DFT-PBE run on KMo2AgC2 (space group P-6m2), +1.5% uniaxial strain along [0001] finished: volume = 15.9 A^3/atom
DFT-PBEsol run on Zr3C2N (space group P-31m) finished: volume = 12.4 A^3/atom
SevenNet-0 (machine-learned potential) run on LaMnFeIr2As12 (space group P-1) finished: volume = 18.2 A^3/atom
DFT (LDA) run on molybdenum mononitride (space group P6_3/mmc), (0001)-plane biaxial strain: +2% finished: volume = 9.9 A^3/atom; vs measured: unstrained MoN (P63mc): volume 10.01 Å³/atom (diffraction)